First-principles data

* Mg2GeO4 (Imma), at 16 GPa: r2SCAN atomic volume 9 Å^3/atom; vs measured: Mg2GeO4 (Fd-3m) at ambient pressure: volume 10.01 Å³/atom (diffraction)
* hexagonal Pb5Mg (P-62m, No. 189): PBEsol atomic volume 29 Å^3/atom
* hexagonal BiIn2Ni3 (P-6m2, No. 187): HISS atomic volume 17 Å^3/atom
* tetragonal SrBa4O5 (I4/m, No. 87): MACE-MPA-0 (machine-learned potential) atomic volume 21 Å^3/atom
* trigonal Zn2BeTe3 (P3m1, No. 156), at a pressure of 0.5 GPa: r2SCAN+SOC atomic volume 26 Å^3/atom
* La2CuGeAl6 (P4mm): r2SCAN atomic volume 20 Å^3/atom
* tetragonal silver lanthanum double molybdate (I-4, No. 82), ε_biax = +3% in the (001) plane: r2SCAN atomic volume 14 Å^3/atom
* rhombohedral MoTi3C4 (R-3m, No. 166): PBEsol atomic volume 10 Å^3/atom
* hexagonal HfTiCAs (P-6m2, No. 187): PET-OMat-S (machine-learned potential) atomic volume 15 Å^3/atom
* monoclinic Re3Nb2 (C2/m, No. 12): r2SCAN atomic volume 16 Å^3/atom
* tetragonal ZnAgMg2Ba (I4mm, No. 107): r2SCAN atomic volume 26 Å^3/atom
* CdZnSn2As4 (I-4), at 1.5 GPa: PBE0-1/3 atomic volume 26 Å^3/atom
* rhombohedral GaZnAgSr (R3m, No. 160): WC atomic volume 23 Å^3/atom
* cubic YMg3 (Pm-3m, No. 221): PBEsol atomic volume 25 Å^3/atom
* trigonal Y3Sb2S (P-3m1, No. 164): r2SCAN atomic volume 27 Å^3/atom
* cubic CoSbTe (P213, No. 198): vdW-DF3-opt1 atomic volume 20 Å^3/atom